Computed values

[PBE+D3] Pd3Pb in Pm-3m: mean atomic volume = 16.6 A^3/atom [experiment: volume 16.16 Å³/atom (diffraction)]
[AM05] B20 MnSi in P213: mean atomic volume = 11.1 A^3/atom [experiment: volume 11.84 Å³/atom (diffraction)]
[rVV10] AlB2-type TiB2: mean atomic volume = 8.6 A^3/atom [experiment: volume 8.55 Å³/atom (diffraction)]
[vdW-DF2] CeNiC2 in Amm2: mean atomic volume = 14.5 A^3/atom
[hybrid DFT (HSE06)] chalcopyrite CdSnAs2: mean atomic volume = 28.4 A^3/atom
[SCAN] 211 MAX phase V2AlC: mean atomic volume = 11.7 A^3/atom
[r²SCAN+rVV10] CeWO4Cl in Pc: mean atomic volume = 15.6 A^3/atom [experiment: volume 15.78 Å³/atom (298 K, diffraction)]
[hybrid DFT (HSE06)] Tl2O in R-3m: mean atomic volume = 24.2 A^3/atom [experiment: volume 22.51 Å³/atom (diffraction)]
[revPBE+D3] Ag2Mo2O7 in P-1: mean atomic volume = 13.5 A^3/atom [experiment: volume 13.36 Å³/atom (diffraction)]
[r²SCAN+D3] Ba2SmInSe5 in Cmc21: mean atomic volume = 30.1 A^3/atom [experiment: volume 29.67 Å³/atom (153 K, diffraction)]
[hybrid DFT (HSE06)] HgIn2Se4 in I-4: mean atomic volume = 29.7 A^3/atom [experiment: volume 28.00 Å³/atom (diffraction)]
[BEEF-vdW] Gd5Si3 in P63/mcm: mean atomic volume = 25.8 A^3/atom [experiment: volume 25.19 Å³/atom (diffraction)]
[PBE0] YbB6 in Pm-3m: mean atomic volume = 10.1 A^3/atom
[HSE06+D3] CsTa3O6(SeO3)2 in P-3m1: mean atomic volume = 15.3 A^3/atom [experiment: volume 15.47 Å³/atom (293 K, diffraction)]
[PET-OMat (a learned potential that was trained on PBE), at its own relaxed structure and not DFT's] wurtzite CdS: mean atomic volume = 26.2 A^3/atom [experiment: volume 25.12 Å³/atom (diffraction)]
[revPBE] AlB2-type ScB2 in P6/mmm: mean atomic volume = 10.2 A^3/atom [experiment: volume 10.08 Å³/atom (diffraction)]
[BEEF-vdW] Ag3CuS2 in I41/amd: mean atomic volume = 20.1 A^3/atom [experiment: volume 18.41 Å³/atom (diffraction)]
[DFT (r2SCAN)] Na2ZnGe2S6 in Cc: mean atomic volume = 23.3 A^3/atom [experiment: volume 22.68 Å³/atom (293 K, diffraction)]
[revPBE+D3] θ-Fe4Al13: mean atomic volume = 13.7 A^3/atom
[r²SCAN+D3] BeAl2O4 in Pnma: mean atomic volume = 8.1 A^3/atom [experiment: volume 8.14 Å³/atom (diffraction)]
[revPBE+D3] orthorhombic YF3 in Pnma: mean atomic volume = 12.8 A^3/atom [experiment: volume 11.95 Å³/atom (diffraction)]
[B3LYP] Ba3Zr2S7 in P42/mnm: mean atomic volume = 27.8 A^3/atom [experiment: volume 26.32 Å³/atom (153 K, diffraction)]
[r²SCAN+D4] euclase (BeAlSiO4(OH)): mean atomic volume = 8.6 A^3/atom [experiment: volume 8.67 Å³/atom (diffraction)]
[PBE+D3] 2H-SnS2 in P-3m1: mean atomic volume = 22.6 A^3/atom
[rev-vdW-DF2] LiI in Fm-3m: mean atomic volume = 26.5 A^3/atom [experiment: volume 27.00 Å³/atom (diffraction)]
[BEEF-vdW] L12 LuPt3 in Pm-3m: mean atomic volume = 17.4 A^3/atom [experiment: volume 16.33 Å³/atom (diffraction)]
[BLYP] orthorhombic CaZrO3 in Pnma: mean atomic volume = 13.5 A^3/atom [experiment: volume 12.87 Å³/atom (diffraction)]
[PBE+D3] IrSb3 in Im-3: mean atomic volume = 25.1 A^3/atom [experiment: volume 24.76 Å³/atom (diffraction)]
[DFT (PBEsol)] Na2SiO3 in Cmc21: mean atomic volume = 12.9 A^3/atom [experiment: volume 12.58 Å³/atom (diffraction)]
[hybrid DFT (HSE06)] YAl2 in Fd-3m: mean atomic volume = 20.2 A^3/atom
[vdW-DF3-opt2] CsH2PO4 in P21/m: mean atomic volume = 14.2 A^3/atom [experiment: volume 14.67 Å³/atom (diffraction)]
[r²SCAN+rVV10] CsGdCdSe3 in Cmcm: mean atomic volume = 31.4 A^3/atom [experiment: volume 31.48 Å³/atom (153 K, diffraction)]